First-principles data

rSCAN run on Heusler NbRu2Al finished: electronic density of states near the Fermi level (within about 0.2 eV) = 0.045 states/eV per atom
DFT (LDA) run on BiIn2GaO6 (space group R3) finished: ρ = 8.203 g/cm^3, mean nearest-neighbour distance = 2.055 Å, unit-cell edge length a = 5.502 Å, c-axis lattice parameter = 14.00 Å, average nearest-neighbor distance at the 6-coordinate Bi site = 2.361 Å
DFT-PBE run on SnCO4 (space group I-4, #82), +1.2% (001) biaxial strain finished: volume per atom = 13 Å³/atom
WC run on Ba2YCu3O8 (space group P4/mmm, #123), -2% (001) biaxial strain finished: electronic density of states near the Fermi level (within about 0.4 eV) = 0.479 states/eV per atom
DFT-PBEsol run on Li2CaSiO4 (space group P3121), on the lattice of Li2SrSiO4 finished: mean nearest-neighbour distance = 1.820 Å, average nearest-neighbor distance at the 10-coordinate Ca site = 2.637 Å
DFT-PBE run on SnSi3O8 (space group Immm) finished: longest O bond length in the first coordination shell = 2.008 Å
DFT (LDA) run on InGa2N3 (space group P3m1), +3% biaxial strain in the (0001) plane finished: m_e* = 0.07 m_0
DFT-PBEsol run on WC-type VN, under an applied pressure of 9 GPa finished: DOS at E_F = 0.136 states/eV per atom, enthalpy difference with respect to the B1 phase = -212.7 meV/atom
PET-OMat-S (machine-learned potential) run on FePtNi2 (space group Pmmm, #47), +2.4% (001) biaxial strain finished: energy difference ΔE with respect to the unstrained lattice = 13.72 meV/atom, average in-plane normal stress (+ tensile, − compressive) = 7.222 GPa
r2SCAN+SOC run on NbWS2Se2, sheet (remark: doubtful) finished: workfunction = 5.5 eV
DFT (LDA) run on TiS3 (space group P2_1/m, #11), +0.75% (001) biaxial strain finished: calculated energy gap = 0.2 eV [lab value: unstrained TiS3 (P21/m): optical gap 1.0 eV (rounded literature value)]
WC run on Fe2CoPtB2 (space group Cm, #8) finished: electronic density of states near the Fermi level (within about 0.2 eV) = 0.796 states/eV per atom, spin polarisation in the vicinity of the Fermi level = -47.50 %, highest spin moment of any atom = 2.331 μ_B
DFT-r2SCAN run on CaLuVO4 (space group Aem2, #39) finished: highest spin moment of any atom = 1.800 μ_B
PBE0@PBE run on beta-NaFeO2-type ZnGeN2, +0.5% (001) biaxial strain finished: calculated lowest direct bandgap = 3.587 eV [lab value: unstrained ZnGeN2 (Pna21): band gap 3.3 eV (approximate value)]
AM05 run on Co3Cu2 (space group C2/m, #12), +0.8% (100) biaxial strain finished: net spin moment = 0.9 μ_B/atom
DFT-r2SCAN run on TaWMoP3 (space group P-6m2, #187), P-6m2 configuration, 0% heteroatomic pairs finished: formation energy per atom = -0.7 eV/atom